Calculated properties

Q: What does hybrid DFT (HSE06) give for LiScAuTl [F$\bar{4}$3m]?
A: The calculated minimum direct band gap is 1.210 eV.

Task: estimate the LDA (VWN) result for CsIBr$_6$ [R$\bar{3}$m].
Answer: calculated minimum direct band gap 1.329 eV

Task: estimate the DFT (r2SCAN) result for FeSi-type OsSi [P213].
Answer: calculated minimum direct band gap 0.671 eV
Measurements on it find a band gap of 0.34 eV (cubic FeSi type, 300 K).

Q: What does hybrid DFT (HSE06) give for zirconium(IV) selenide [C2/m]?
A: The calculated minimum direct band gap is 1.335 eV.
Measurements on ZrSe2 (P-3m1) find a smallest direct gap of 1.61 eV.

Task: estimate the DD-RSH-CAM+SOC result for Y$_2$InCu$_3$O$_6$ [C2/m] (at 4 GPa).
Answer: calculated minimum direct band gap 4.194 eV

Task: estimate the evGW0@PBEsol result for AlB$_2$N$_3$ [Cmc2$_1$] (at 4 GPa).
Answer: calculated minimum direct band gap 6.485 eV

Q: What does DFT (r2SCAN) give for Au$_2$CaGeSe$_2$Te$_2$ [C2] (remark: doubtful: the cells may differ in a second way, such as a distortion that only some of them made, so their differences needn't come from the stated change)?
A: The calculated minimum direct band gap is 1.722 eV.

Q: What does vdW-DF give for strontium dioxide [C2/c] (at 10 GPa)?
A: The calculated minimum direct band gap is 2.934 eV.

Task: estimate the AK13 result for GeSi$_5$ [Imm2].
Answer: calculated minimum direct band gap 2.028 eV

Task: estimate the B1WC result for ordered Ge$_{0.125}$Si$_{0.875}$ [P$\bar{4}$3m] (+1.2% uniaxial strain along [111]).
Answer: calculated minimum direct band gap 1.016 eV

Q: What does hybrid DFT (HSE06) give for cubic aluminium arsenide (-2% biaxial strain in the (111) plane)?
A: The calculated minimum direct band gap is 3.003 eV.
When unstrained AlAs (F-43m) is measured, the smallest direct gap is 3.13 eV.

Q: What does revPBE0 give for tetragonal PbSiS₄ [I-4, No. 82]?
A: The calculated minimum direct band gap is 2.735 eV.

Task: estimate the hybrid DFT (HSE06) result for ordered Mg$_{0.75}$Hg$_{0.25}$S [P$\bar{4}$3m] (at 3 GPa).
Answer: calculated minimum direct band gap 3.154 eV

Q: What does PBEsol+U give for ordered Cd$_{0.25}$Zn$_{0.75}$S$_{0.75}$Te$_{0.25}$ [P3m1] (-1.5% uniaxial strain along [1-100])?
A: The calculated minimum direct band gap is 0.166 eV.

Q: What does hybrid DFT (HSE06) give for wurtzite indium monoantimonide?
A: The calculated minimum direct band gap is 0.334 eV.
In experiments on InSb (zincblende, F-43m), the band gap is 0.18 eV (298 K).

Task: estimate the SG4 result for FrScS$_2$ [P6$_3$/mmc] (on the lattice of FrScSe2).
Answer: calculated minimum direct band gap 1.835 eV

Q: What does hybrid DFT (HSE06) give for ordered Cd$_{0.6}$Mg$_{0.4}$Se$_{0.4}$Te$_{0.6}$ [R3m]?
A: The calculated minimum direct band gap is 1.371 eV.

Q: What does hybrid DFT (HSE06) give for SnHfO$_3$ [P2$_1$/m] (on the lattice of PbHfO3)?
A: The calculated minimum direct band gap is 3.075 eV.

Task: estimate the hybrid DFT (HSE06) result for Rb$_2$TeCl$_2$Br$_4$ [I4/m].
Answer: calculated minimum direct band gap 3.113 eV

Q: What does B3PW91 give for RbLiO [P4/nmm]?
A: The calculated minimum direct band gap is 2.316 eV.

Task: estimate the PBEsol0 result for Al$_3$PAs$_2$ [I$\bar{4}$m2] (+1.6% biaxial strain in the (110) plane).
Answer: calculated minimum direct band gap 3.155 eV

Q: What does hybrid DFT (HSE06) give for Rb$_2$LiAlF$_6$ [Fm$\bar{3}$m]?
A: The calculated minimum direct band gap is 9.954 eV.

Q: What does hybrid DFT (HSE06) give for CuScS2 [I-42d] (+2.25% shear strain between [001] and [110])?
A: The calculated minimum direct band gap is 2.447 eV.
As measured, unstrained CuScS2 (P3m1) has a smallest direct gap of 2.3 eV (optical absorption).

Task: estimate the Hartree-Fock result for Ba$_3$Mg$_2$Cu$_2$As$_4$ [P$\bar{3}$m1].
Answer: calculated minimum direct band gap 6.165 eV